Simulation summary

When MgSrI4 (space group R-3m, #166) is calculated with rev-vdW-DF2, the volume is 38.2 Å^3/atom.
We ran SevenNet-0 (machine-learned potential) on Ir3Ge7-type Mo3Sb7 and found that its volume is 22.5 Å^3/atom.
When BiSb3Te6 (space group R3m, #160) is calculated with PBE+D3(BJ), the volume is 32.0 Å^3/atom.
We ran PET-OMat-S (machine-learned potential) on ordered Hf0.5Ti0.5N (space group P-3m1, #164) and found that its volume is 11.2 Å^3/atom.
We ran MACE-MPA-0 (machine-learned potential) on MgGeO2 (space group Cmc21, #36) (remark: doubtful: it relaxed to a cell whose proportions differ from the given one's by over 8%) and found that its volume is 13.1 Å^3/atom.
When ordered Sc0.75In0.25N (space group P4/mmm, #123) is calculated with GGA-PBEsol, the volume is 11.6 Å^3/atom.
We ran DFT-LDA on Mg2Cd3Zn3O8 (space group P3m1) (-2.4% uniaxial strain along [0001]) and found that its volume is 12.9 Å^3/atom.
In the lab, InAu3 (Pmmn) shows a volume of 17.98 Å³/atom (diffraction). We ran PET-MAD-S 1.6 (machine-learned potential) on InAu3 (space group Fm-3m) and found that its volume is 18.5 Å^3/atom.
When Ge3S2Se (space group P-3m1, #164) is calculated with GGA-PBEsol, the volume is 19.8 Å^3/atom.
When ZrO2 (Fm-3m) at ambient pressure is measured, the volume is 11.34 Å³/atom (diffraction). We ran GGA-PBE on cubic ZrO2 (under 16 GPa pressure) and found that its volume is 10.5 Å^3/atom.
As measured, unstrained Bi2O3 (P21/c) has a volume of 16.51 Å³/atom (diffraction). We ran r²SCAN on α-Bi2O3 (space group P21/c) (-3% biaxial strain in the (010) plane) and found that its volume is 16.2 Å^3/atom.
We ran PET-OMAD-S (machine-learned potential) on TaTiSiGe (space group Pmmm, #47) and found that its volume is 15.4 Å^3/atom.
When GaAlO3 (space group R3) is calculated with GGA-PBE, the volume is 9.4 Å^3/atom.
In the lab, MnPd3 (I4/mmm) shows a volume of 14.83 Å³/atom (diffraction). We ran GGA-PBE on L12 MnPd3 and found that its volume is 15.1 Å^3/atom.
We ran PBE+D3(BJ) on SnZrS2Se2 (space group Cm, #8) (under biaxial strain of -2.4% in the (100) plane) and found that its volume is 23.1 Å^3/atom.
We ran GGA-PBEsol on InScAl4N6 (space group P3m1) and found that its volume is 11.9 Å^3/atom.
We ran GGA-PBEsol on ordered In1.5Ga0.5O3 (space group R3, #146) (under biaxial strain of -0.8% in the (0001) plane) and found that its volume is 11.8 Å^3/atom.
When unstrained InCuSe2 (I-42d) is measured, the volume is 24.24 Å³/atom (diffraction). When CuAu-ordered InCuSe2 (under biaxial strain of +1% in the (001) plane) is calculated with WC, the volume is 24.3 Å^3/atom.
When Sn3Si4C3Ge4 (space group R3m, #160) (under 2 GPa pressure) is calculated with rVV10, the volume is 18.6 Å^3/atom.
In experiments on TiN (Fm-3m), the volume is 9.49 Å³/atom (diffraction). When δ-TiN is calculated with RPBE, the volume is 9.8 Å^3/atom.
We ran PET-OMAD-S (machine-learned potential) on Ti6ZrN7 (space group C2/m, #12) and found that its volume is 9.7 Å^3/atom.
When Ni7Ru2Fe2Mn (space group Pmmm, #47) is calculated with MACE-MPA-0 (machine-learned potential), the volume is 11.8 Å^3/atom.
We ran PBE+D3(BJ) on ordered TiS1.5Se0.5 (space group P3m1, #156) (under 1 GPa pressure) and found that its volume is 18.7 Å^3/atom.
When ordered InTe0.5Se0.5 (space group P63mc, #186) is calculated with vdW-DF-C09, the volume is 32.5 Å^3/atom.